Simulation summary

Calculations on MgTe2O5 (space group Pbcn) with r²SCANh yield a high-frequency dielectric constant of 3.95.

With PBE0, we obtain for orthorhombic SnSe (space group No. 62) a high-frequency dielectric constant of 12.7. When it is measured, the electronic permittivity is 16 (single crystal, along c, 295 K, far-infrared reflectance).

With r²SCAN with independent particles and HSE06's gap, we obtain for scheelite-type SrMoO4 (space group I41/a) (on the r2SCAN structure) a high-frequency dielectric constant of 3.91.

Calculations on Na₃AlF₆ (space group No. 14) (on the r2SCAN+rVV10 structure) with DFT-r2SCAN yield a high-frequency dielectric constant of 1.84.

With DFT-r2SCAN, we obtain for K2Mo3O10 (space group C2/c) (on the r2SCAN+rVV10 structure) a high-frequency dielectric constant of 3.26.

With DFT-HSE06, we obtain for Sr₂CuO₂Br₂ (space group No. 139) (on the r2SCAN structure) (remark: on the structure from r²SCAN) a high-frequency dielectric constant of 3.81.

With r²SCAN+D3, we obtain for 7M weberite Ca₂Ta₂O₇ a high-frequency dielectric constant of 4.30.

Calculations on beta-Ag₂MoO₄ with DFT-r2SCAN yield a high-frequency dielectric constant of 4.80.

With DFT-PBE, we obtain for cubic BAs (space group F-43m) a high-frequency dielectric constant of 9.86.

With r²SCAN with independent particles and r²SCAN's gap, we obtain for β-Mg₂Si (on the r2SCAN structure) a high-frequency dielectric constant of 13.4. Measurements on it find an electronic permittivity of 13.3.

Calculations on hexagonal LiIO₃ with BLYP yield a high-frequency dielectric constant of 3.40. In experiments on it, the electronic permittivity is 3.06 (along c, measured optical dielectric tensor).

With r²SCAN+rVV10 with independent particles and r²SCAN+rVV10's gap, we obtain for InI (space group No. 63) (on the r2SCAN+rVV10 structure) a high-frequency dielectric constant of 9.37. In experiments on it, the electronic permittivity is 7.7.